DFT results

We ran r2SCAN, of the electrons alone, at long wavelengths on MgAl2Ti3O10 [Cm] and found that its optical birefringence is 0.121 and its refraction index is 2.066.
We ran r2SCAN, of the electrons alone, at long wavelengths on CaMg5Ta2O2N6 [Pc] and found that its optical birefringence is 0.200 and its refraction index is 2.597.
When Hf2(CN2)F6 [P42/mcm] is calculated with r2SCANh, of the electrons alone, at long wavelengths, the optical birefringence is 0.491 and the refraction index is 1.647.
When monoclinic Ga2Se3 is calculated with r2SCANh, of the electrons alone, at long wavelengths, the optical birefringence is 0.064 and the refraction index is 2.561. Experimentally, Ga2Se3 (F-43m) has a refractive index of 2.7 (Wemple-DiDomenico fit to the index from reflectance below the gap).
We ran r2SCAN0, of the electrons alone, at long wavelengths on Ba2HgF6 [P-3m1] and found that its optical birefringence is 0.006 and its refraction index is 1.582.
We ran r2SCAN+U, of the electrons alone, at long wavelengths on Cu2HfO3 [Pmmn] and found that its optical birefringence is 0.029 and its refraction index is 2.350.
We ran r2SCAN, of the electrons alone, at long wavelengths on SmY2Ta3O12 [C2/c] and found that its optical birefringence is 0.115.
When Ga3AlGeTe4 [P1] is calculated with r2SCANh, of the electrons alone, at long wavelengths, the optical birefringence is 0.034 and the refraction index is 3.042.